Calculations on α-quartz silica with HSE06 yield a calculated smallest direct gap of 8.026 eV. In the lab, SiO2 (P42/mnm) shows an optical gap of 8.75 eV (single crystal, 290 K, optical absorption threshold). Calculations on a (001) slab of periclase (magnesium oxide) (film 10.4 angstroms in thickness) with HSE06@PBE yield a calculated smallest direct gap of 5.239 eV. As measured, bulk MgO (magnesia, Fm-3m) has a band gap of 7.8 eV. With PBEsol, we obtain for marcasite-type iron diselenide (remark: doubtful) a calculated smallest direct gap of 0.783 eV. Calculations on a (110) slab of SnHfS<sub>4</sub> (thickness ≈ 8 Å, indexed as {100} in the underlying cubic cell, Se substituted for the outermost S) with HSE06@PBE yield a calculated smallest direct gap of 1.643 eV. Calculations on AlH3 [R-3c] with PBE+D3 yield a calculated smallest direct gap of 2.274 eV. In the lab, it shows an optical gap of 3.72 eV (powder, UV-vis diffuse reflectance absorption edge). With PBE+D3, we obtain for ordered GaTe<sub>0.5</sub>Se<sub>0.5</sub> [P3m1, #156] a calculated smallest direct gap of 0.288 eV. As measured, GaTe0.5Se0.5 (alloy, monoclinic, C2/m) has a band gap of 1.8 eV (nanostructure, photoluminescence). Calculations on an ultrathin sheet of BiSbSe<sub>2</sub>Te [C2/m, #12] (1 layer thick) with PBE0@PBE yield a calculated smallest direct gap of 2.255 eV. As measured, bulk BiSbSe2Te (alloy, R-3m) has a band gap of 0.16 eV (300 K, onset of infrared transmittance). With PBE0, we obtain for In<sub>2</sub>CS [R3m, #160] a calculated smallest direct gap of 0.880 eV. Calculations on HfSSe [P3m1, #156] with HSE06@PBE yield a calculated smallest direct gap of 2.530 eV. With GLLB-SC, we obtain for ordered Hg<sub>0.5</sub>Zn<sub>0.5</sub>S [P3m1, #156] a calculated smallest direct gap of 1.347 eV. With HSE06, we obtain for a (001) slab of alpha-tellurium dioxide [P4<sub>1</sub>2<sub>1</sub>2, #92] (film 9.3 angstroms in thickness) a calculated smallest direct gap of 3.876 eV. As measured, bulk TeO2 (alpha-TeO2 (paratellurite), P41212) has a smallest direct gap of 3.79 eV (powder, diffuse reflectance spectroscopy). With PBE+D3, we obtain for an ultrathin sheet of SnMg<sub>2</sub>Br<sub>6</sub> [C2/m, #12] (1 layer thick) a calculated smallest direct gap of 3.259 eV. With LDA, we obtain for a (100) slab of ordered Mg<sub>0.5</sub>Zn<sub>0.5</sub>O [Pmn2<sub>1</sub>, #31] (film 9.9 angstroms in thickness) a calculated smallest direct gap of 2.063 eV. Measurements on Mg0.5Zn0.5O (alloy, P63mc) find a band gap of 4.5 eV (film). With PBE+D3(BJ), we obtain for Sb<sub>2</sub>SeTe<sub>2</sub> [R3m, #160] a calculated smallest direct gap of 0.206 eV. In experiments on Sb2SeTe2 (alloy, R-3m), the band gap is 0.38 eV (4.2 K, infrared transmission). Calculations on a (001) film of SrH2 (about 14 Å thick, with F for the outermost H) with r2SCAN+D4 yield a calculated smallest direct gap of 3.558 eV. Calculations on an ultrathin sheet of gallium telluride [R3m, #160] (3L) with PBE+D3(BJ) yield a calculated smallest direct gap of 0.971 eV. As measured, GaTe (P63/mmc) has a smallest direct gap of 1.45 eV (film, optical transmission). Calculations on the (100) surface of α-CdSO4 [Pmn21] (6.6 Å film) with PBE yield a calculated smallest direct gap of 3.179 eV. Calculations on an ultrathin sheet of AlInSeTe [P3m1, #156] (1 layer thick) with rev-vdW-DF2 yield a calculated smallest direct gap of 2.014 eV. Calculations on a (100) slab of ordered AlP<sub>0.5</sub>As<sub>0.5</sub> [P-4m2, #115] (film 9.9 angstroms in thickness) with PBE+D3 yield a calculated smallest direct gap of 1.170 eV. Calculations on an ultrathin sheet of MoSSe [P-3m1, #164] (2L) with HSE06 yield a calculated smallest direct gap of 2.206 eV. With HSE06@PBE, we obtain for the (001) surface of galena (PbS) [Fm-3m] (8.8 Å film) a calculated smallest direct gap of 1.404 eV. In experiments on bulk PbS (rocksalt, Fm-3m), the smallest direct gap is 0.41 eV (300 K). With HSE06, we obtain for B20 ruthenium monosilicide (remark: doubtful: the step to a band edge, which was taken from another method's bands, may not hold here) a calculated smallest direct gap of 0.740 eV. Experimentally, it has a band gap of 0.31 eV (activated resistivity). With LDA, we obtain for a (11-20) slab of germanium telluride (thickness ~8 Å, Cd replacing the outermost Ge atoms) a calculated smallest direct gap of 1.016 eV. Calculations on a (0001) slab of quartz-type germania (film 9.5 angstroms in thickness) with r2SCAN yield a calculated smallest direct gap of 3.388 eV. Experiment gives bulk GeO2 (hexagonal, quartz type, P3121) a band gap of 6.6 eV. With LDA, we obtain for rock-salt indium nitride (remark: doubtful: the gap is so narrow that the bands may be crossed or inverted) a calculated smallest direct gap of 0.893 eV. In experiments on InN (P63mc), the band gap is 0.7 eV (300 K, direct). With PBE, we obtain for a (001) slab of tetragonal barium tungstate (film 6.5 angstroms in thickness) a calculated smallest direct gap of 4.620 eV. Calculations on the (010) surface of Ga5P2As3 [Cm] (5.9 Å film) with HSE06@PBE (remark: doubtful: the k-points may have missed a band edge, or a crossing of bands) yield a calculated smallest direct gap of 1.300 eV. When bulk GaAs0.6P0.4 (alloy, F-43m) is measured, the band gap is 1.91 eV (300 K). With PBEsol, we obtain for a (11-20) slab of Sn<sub>3</sub>SeTe<sub>2</sub> [P-3m1, #164] (film 8.7 angstroms in thickness) a calculated smallest direct gap of 0.559 eV. With HSE03, we obtain for SnPb<sub>4</sub>S<sub>2</sub>Te<sub>3</sub> [R-3m, #166] a calculated smallest direct gap of 0.622 eV. With HSE06@PBE, we obtain for an ultrathin sheet of SnGeSb<sub>4</sub>Te<sub>8</sub> [C2/m, #12] (2L) a calculated smallest direct gap of 0.586 eV. Calculations on ordered Si<sub>0.5</sub>Ge<sub>0.5</sub> [P3m1, #156] with PBE yield a calculated smallest direct gap of 0.775 eV. Calculations on a (100) slab of Mg<sub>2</sub>HgSeTe<sub>2</sub> [Imm2, #44] (film 9.0 angstroms in thickness) with PBEsol+D3 yield a calculated smallest direct gap of 1.712 eV.